In2BP3O12 in P63/m; r2SCANh; calculated band gap 5.89 eV
MnGeAs2 in I-42d, on the r2SCAN structure; G0W0 from r2SCAN; calculated band gap 1.55 eV
CsInCl₃ in I4/m, at the r2SCAN+rVV10 geometry; G0W0 from r2SCAN, plus r2SCAN's shift by spin-orbit coupling; calculated band gap 3.56 eV [measured: optical gap 2.9 eV (charge-ordered distorted double perovskite, 300 K, optical absorbance in diamond anvil cell)]
HgCdSBr in Cmmm; OFR2; calculated band gap 0.00 eV [measured: HgCdSBr (orthorhombic): band gap 2.41 eV]
CuInTe₂ in I4̄2d, at the r2SCAN+rVV10 geometry; HISS; calculated band gap 1.36 eV [measured: band gap 0.96 eV]
CaMg2Bi2 in P-3m1, on the r2SCAN+rVV10 structure; G0W0 from r2SCAN; calculated band gap 1.52 eV
TlBiTe₂ in R3̄m; rev-vdW-DF2; calculated band gap 0.32 eV
β-Ga2Se3 in Cc, on the r2SCAN structure; HISS; calculated band gap 2.49 eV [measured: band gap 1.98 eV (β, 300 K, indirect, optical absorption)]
tetradymite-type Sb₂Te₂Se in R3̄m; MS2; calculated band gap 0.00 eV [measured: band gap 0.34 eV (296 K, optical transmission)]
vacancy-ordered double perovskite Rb2SnBr6 in Fm-3m, on the r2SCAN+rVV10 structure; an optimally tuned hybrid with spin-orbit coupling; calculated band gap 3.51 eV
ZnCr2O4 in Fd-3m; rVV10; calculated band gap 1.66 eV
zinc blende CuCl in F4̄3m, at the r2SCAN geometry; DD-RSH-CAM with spin-orbit coupling; calculated band gap 4.15 eV [measured: band gap 3.42 eV (zincblende, 4 K, exciton absorption series)]
La₄Cu₆MnS₁₀ in P1̄; r2SCAN+D4; calculated band gap 1.73 eV
zircon (ZrSiO₄), at the r2SCAN geometry; QSGW; calculated band gap 8.71 eV [measured: band gap 7.1 eV (estimate from synchrotron-excited luminescence spectra)]
ordered chalcopyrite ZnSnP₂; vdW-DF-cx; calculated band gap 0.79 eV [measured: band gap 1.66 eV (298 K, direct)]
SrMg₃SiN₄ in I4₁/a, at the r2SCAN geometry; HISS; calculated band gap 4.55 eV [measured: band gap 3.9 eV (approximate)]